Calculated properties

- NiFeMn (P3m1, no. 156): MEAM (force field) volume per atom 11.7 Å³/atom
- MoNbN₂ (P6₃/mmc, no. 194): PBE volume per atom 10.5 Å³/atom
- SnCs₂GeBr₆ (P4/mmm, no. 123): PET-OMat-S (machine-learned potential) volume per atom 38.3 Å³/atom
- MnFe (Pm3̄m, no. 221): LDA volume per atom 10.3 Å³/atom
- Ir2PtNiSi4 (Pm): LDA volume per atom 13.7 Å³/atom
- high-temperature tetragonal niobium oxyphosphate: PBEsol volume per atom 12.0 Å³/atom [experiment: NbPO5 (P4/n): volume = 11.97 Å³/atom (diffraction)]
- beta-quartz GeO2 (P6222): PBEsol volume per atom 16.4 Å³/atom [experiment: GeO2 (P42/mnm): volume = 9.26 Å³/atom (diffraction)]
- In₂TeSe (Cm, no. 8): rev-vdW-DF2 volume per atom 33.0 Å³/atom
- β-tin Si (I41/amd): SCC-DFTB (tight binding) volume per atom 16.6 Å³/atom [experiment: Si (Fd-3m): volume = 20.02 Å³/atom (diffraction)]
- KIn3 (Fm-3m): RPBE volume per atom 31.9 Å³/atom
- Pb₃SnCs₄I₁₂ (Pm, no. 6): PET-OMat-S (machine-learned potential) volume per atom 48.2 Å³/atom
- GaInSbP (I2₁2₁2₁, no. 24): PBEsol volume per atom 26.6 Å³/atom
- Bi₂Sb₂SeSTe₄ (Cm, no. 8): MACE-MPA-0 (machine-learned potential) volume per atom 33.5 Å³/atom
- Na₄O₁₂I₃Br (R3, no. 146): MACE-MPA-0 (machine-learned potential) volume per atom 16.5 Å³/atom
- MgCa₃O₄ (Pm3̄m, no. 221): PBE volume per atom 13.1 Å³/atom
- bcc gold: PBE volume per atom 17.9 Å³/atom [experiment: Au (Fm-3m): volume = 16.88 Å³/atom (293 K, diffraction)]